Computed values

When cubic SrF2 in Fm-3m (+1% biaxial strain in the (001) plane) is calculated with PBE+D3(BJ), the directional harmonic mean hole mass ⟨1/m_h*⟩⁻¹ is 2.255 m_e, the energy relative to the unstrained structure is 0.942 meV/atom and the avg. in-plane stress (+ = tension) is 1.279 GPa.
We ran PBE on WHf3S4Te4 in P3m1 (remark: doubtful: it includes the strain energy of another functional's geometry) and found that its formation energy per atom is -0.75 eV per atom.
We ran PBE on antifluorite K2Te and found that its cell volume per atom is 46.0 Å^3/atom. Experiment gives it a volume of 45.15 Å³/atom (diffraction).
When BiSbSeTe2 in R3m is calculated with PBE+D3(BJ), the a is 4.244 Å, the lattice parameter c is 29.51 Å, the D_calc is 7.197 g/cc and the mean nearest-neighbour distance is 3.018 Å.
We ran PBE on ThCr2Si2-type BaRu2As2 in I4/mmm ((001) plane strained biaxially by -2.25%, remaining dimensions unchanged) and found that its mean nearest-neighbour distance is 2.617 Å, its smallest first-neighbour distance of barium is 3.413 Å and its distance from barium to the furthest atom in its first coordination sphere is 4.365 Å.
We ran LDA on cubic Laves phase LaAl2 and found that its cell volume per atom is 21.4 Å^3/atom.
We ran WC on CoSi2 in P6/mmm (4 GPa) (remark: doubtful: it includes the strain energy of another functional's geometry) and found that its enthalpy relative to the P-3m1 phase is 509.6 meV/atom.
We ran MACE-MPA-0 (machine-learned potential) on SrBaRhO4 in I4mm and found that its lowest q = 0 optical phonon frequency ν_opt (minus sign if imaginary) is 61.35 cm^-1.
We ran HSE06@PBE on CdSnO2 in P4mm (2 GPa) and found that its calculated minimum direct band gap is 1.567 eV.
When Heusler LiNi2Sn (using the MnNi2Sn cell parameters) is calculated with PBEsol, the magnetic moment is 0.00 μB/atom.
We ran HSE06 on Hf2TiWO8 in Pmmm and found that its maximum atom-resolved spin moment is 1.666 μB.
When Bi3Se2S in P-3m1 is calculated with PET-MAD-S 1.6 (machine-learned potential), the formation energy per atom is -0.13 eV per atom.
When ZrTaNb2N4 in R-3m is calculated with PBEsol, the electronic DOS in a window of about ±0.2 eV centered on the Fermi energy is 0.392 states/eV per atom.
When NiFeSeTe in Pmm2 is calculated with r2SCAN+rVV10, the magnetic moment is 0.79 μB/atom.
When W2Mo2Ge3Si5 in Pm is calculated with PBEsol, the formation energy per atom is -0.36 eV per atom.
We ran PBE on a two-dimensional (2D) nanosheet of ordered WSe0.5Te1.5 (uniaxially strained in-plane by +0.75%, normal to a shortest lattice vector) and found that its energy relative to the unstrained structure is 0.492 meV/atom and its 2D uniaxial stress σ (positive in tension) is 0.680 N/m.